Simulation summary

compound; space group; system; method; remark; result; lab value
Zn4Hg4S4TeSe3; P3m1, #156; -; r2SCAN; doubtful: it includes the strain energy of another functional's geometry; energy of mixing from ZnHgSSe and ZnHgSTe in the P3m1 structure 1.482 meV/atom; -
Al3P2As; P3m1, #156; (11-20) facet, 5.9 Å thick layer; HSE06; -; ionization energy 5.96 eV; -
Bi4PO4Cl; C2/m, #12; (0 1 0) facet, 7.7 Å thick layer; vdW-DF-C09; -; calculated band gap 1.00 eV; -
Ga2Al4PAs5; P3m1, #156; Be at the Al position (BeAl) (site 1 of 4), with 25% beryllium; HSE06; -; calculated gap between filled and empty levels 0.000 eV; -
Pt4SSe6Te; P3m1, #156; -; PBE+D3(BJ); -; density of states within about 0.4 eV of the Fermi level 0.279 states/eV per atom; -
GaI3O9; P63; -; r2SCAN+D3(BJ)-ATM; -; formation energy -0.74 eV/atom; -
vulcanite (copper monotelluride); -; isolated sheet, 2-layer slab; r2SCAN+D4; -; density of states within about 0.2 eV of the Fermi level 0.337 states/eV per atom; -
TaV; Cmmm, #65; (1 0 0) facet, 4.8 Å thick layer; PBEsol; doubtful: it includes the strain energy of another functional's geometry; surface energy 2.60 J/m2; -
Ba2HfZrO6; P4/mmm, #123; P at the O position (PO) (next to 2 Zr), 1 of 18 replaced; PBE; -; substitution energy 7.47 eV; -
Mg2TiGeO6; R3, #146; -; PBE; -; "lattice constant a 5.065 Å; lattice constant c 13.94 Å"; -
epsilon-gallium selenide; -; isolated sheet, 2-layer slab; MS2; -; ionization energy 5.67 eV; GaSe (P-6m2): ionisation energy = 5.4 eV (ultraviolet photoemission in ultrahigh vacuum)
TaWMo; I4mm; (100) surface, 7.9 Å film; PBE; doubtful: it includes the strain energy of another functional's geometry; surface energy 3.82 J/m2; -
Hf2SnSiO8; Pm, #6; -; PBEsol; -; mean electron effective mass 0.43 m_e; -
TiPtNiAl3; Amm2, #38; Mg at the Ti position (MgTi), with 16.7% magnesium; PBEsol; -; density of states within about 0.4 eV of the Fermi level 0.514 states/eV per atom; -
In5As3Sb2; I-4m2; -; PBEsol; -; volume 30.7 Å³/atom; -
NbRh; P4/mmm; (110) surface, 6.0 Å film; r2SCAN; -; surface energy 2.57 J/m2; -
Hf2NbN3; P-3m1, #164; Sb at the Nb position (SbNb), 1 of 4 replaced; PBE; -; substitution energy 5.84 eV; -
HfSnW2O10; Pm; -; PET-MAD-S 1.6 (machine-learned potential); -; "highest zone-centre vibration of the computed cell 950.9 cm⁻¹; energy of mixing from SnWO5 and HfWO5 in the Pm structure 13.25 meV/atom"; -
Rb2AgSbI6; P4/mmm; -; PET-MAD-S 1.6 (machine-learned potential); -; "shear modulus (Hill average) 7.16 GPa; Young's modulus (Hill average) 18.97 GPa; elastic constant C11 40.70 GPa; elastic constant C12 10.93 GPa; elastic constant C13 9.18 GPa; elastic constant C33 26.24 GPa"; -
nitratine (NaNO3); R-3c; F substituting for O, 16.7% F; HSE06@PBE; -; "calculated gap between filled and empty levels 2.768 eV; net spin moment of the cell 1 μB; largest spin moment on one atom 0.189 μB"; -
WSSe; -; neutral S vacancy in a sheet, 36-atom cell; PBEsol; -; "calculated widest gap near the Fermi level 1.328 eV; calculated gap between filled and empty levels 1.328 eV"; -
geikielite (MgTiO3); R-3; -; rev-vdW-DF2; -; volume 10.3 Å³/atom; volume = 10.26 Å³/atom (diffraction)
NaBH4; P42/nmc; (001) surface, 14.5 Å film; PBEsol+D3(BJ); -; electron affinity 0.87 eV; -
2H-tungsten disulfide; -; neutral interstitial H atom (H_i), 24-atom simulation cell, W-rich chemical potentials; PBE+D3(BJ); -; formation energy 1.66 eV; -